Computed values

formula  symmetry  case  method  result  measured
Sc2ZnIn  Fm-3m  -  BEEF-vdW  density of states within about 0.2 eV of the Fermi level 0.831 states/eV per atom; mean Fermi velocity 2.571 10⁵ m/s  -
Bi2Te5  C2/m  -  HSE06+D3(BJ)  density of states within about 0.2 eV of the Fermi level 0.056 states/eV per atom  -
Fe3Ge  Pm-3m  -1.6% (001) biaxial strain  BLYP  density of states within about 0.2 eV of the Fermi level 0.827 states/eV per atom; mean Fermi velocity 2.426 10⁵ m/s; spin polarisation near the Fermi level -49.73 %; largest spin moment on one atom 2.220 μB; energy relative to the unstrained cell 3.277 meV/atom; mean in-plane stress, positive in tension -2.716 GPa  unstrained Fe3Ge (Pm-3m): ordered moment = 2.2 μB (for Fe, magnetization and Mossbauer spectroscopy)
ScTiW4  F-43m  -  HISS  density of states within about 0.2 eV of the Fermi level 0.690 states/eV per atom  -
La2Al2S  R-3m  -  HSE06 hybrid DFT  density of states within about 0.2 eV of the Fermi level 0.298 states/eV per atom; shear modulus (Hill average) 49.25 GPa; Young's modulus (Hill average) 119.5 GPa; elastic constant C11 154.2 GPa; elastic constant C12 39.64 GPa; elastic constant C13 41.54 GPa  -
BaLaZn2Ga2  P-3m1  -  vdW-DF  density of states within about 0.2 eV of the Fermi level 0.475 states/eV per atom  -
TiMoC2  R3m  -  HSE06 hybrid DFT  density of states within about 0.2 eV of the Fermi level 0.037 states/eV per atom  -
Pt3Ni2Ag  P4/mmm  -  PBEsol+SOC  density of states within about 0.2 eV of the Fermi level 1.302 states/eV per atom; largest spin moment on one atom 0.589 μB; largest orbital moment on one atom, in size 0.072 μB  -
TiRu6Rh  Fm-3m  -  HSE06 hybrid DFT  density of states within about 0.2 eV of the Fermi level 0.888 states/eV per atom  -
Ba2NaO3  Immm  -  r2SCAN meta-GGA  density of states within about 0.2 eV of the Fermi level 1.595 states/eV per atom  -
WGe2  I4/mmm  [100] axis strained uniaxially by +0.75%  HSE06 hybrid DFT  density of states within about 0.2 eV of the Fermi level 0.106 states/eV per atom; energy relative to the unstrained cell 0.844 meV/atom; uniaxial stress, positive in tension 2.481 GPa  -
MgYIr2Ge2  P-3m1  -  LDA+SOC  density of states within about 0.2 eV of the Fermi level 0.444 states/eV per atom  -
Y3Li2Ag  P4/mmm  -  r2SCAN+D3(BJ)+SOC  density of states within about 0.2 eV of the Fermi level 0.811 states/eV per atom  -
Nb3Au2  I4/mmm  -  r2SCAN+rVV10  density of states within about 0.2 eV of the Fermi level 0.649 states/eV per atom  -
Ta2Hf2MoP5  P-6m2  -  r2SCAN meta-GGA  density of states within about 0.2 eV of the Fermi level 0.577 states/eV per atom  -
MnAu2Ga  Fm-3m  +2.4% uniaxial strain along [110], other dimensions held  WC  density of states within about 0.2 eV of the Fermi level 0.437 states/eV per atom; mean Fermi velocity 7.634 10⁵ m/s; spin polarisation near the Fermi level -19.82 %; largest spin moment on one atom 3.929 μB  -